Crystal, Space group, Functional, Result, lab value
SrLaCuS3, Pnma, DFT-HSE06, calculated least direct gap 1.97 eV; calculated band gap with spin-orbit coupling 1.97 eV, "SrLaCuS3 (alloy, Pnma): band gap 1.86 eV (diffuse reflectance)"
C₄H₆B₁₂Cs₂I₁₂N₂, "C2/m, No. 12", r²SCAN+rVV10, quadrupole coupling size (N) 3.60 MHz; highest NQR line (N) 2.70 MHz, -
intermetallic La₂Zn₅Al₃, "P-4m2, No. 115", DFT-r2SCAN, elastic constant (C11) 136 GPa; elastic constant (C12) 34.0 GPa; elastic constant (C13) 58.2 GPa; elastic constant (C33) 111 GPa; elastic constant (C44) 55.2 GPa; elastic constant (C66) 40.2 GPa, -
inverse perovskite Ba₃PbO, -, r²SCAN+rVV10, volume 32 Å³/atom, volume 32.54 Å³/atom (diffraction)
YRh₂Ge (yttrium rhodium germanide), "I4/mmm, No. 139", DFT-r2SCAN, interband ε2 (3 eV) 17; interband ε2 (5 eV) 10, -
intermetallic Y₄MgCo, "F-43m, No. 216", DFT-r2SCAN, formation energy -0.1 eV/atom, -
Na₂AgScI₆ (sodium silver scandium iodide), "R3, No. 146", r²SCAN+rVV10, mean Bader charge (Na) 0.86 e; mean Bader charge (Ag) 0.36 e; mean Bader charge (Sc) 1.82 e; mean Bader charge (I) -0.65 e, -
Cs₂K₂CdAs₂ (cesium potassium cadmium arsenide), "R-3m, No. 166", r²SCAN+rVV10, electron density of states mass 0.30 m_e; effective density of conduction states at 300 K 4e+18 per cm³; distance to the next conduction band 1.60 eV; hole mass 1.6 m_e; hole density of states mass 3.5 m_e; effective density of valence states at 300 K 1.6e+20 per cm³, -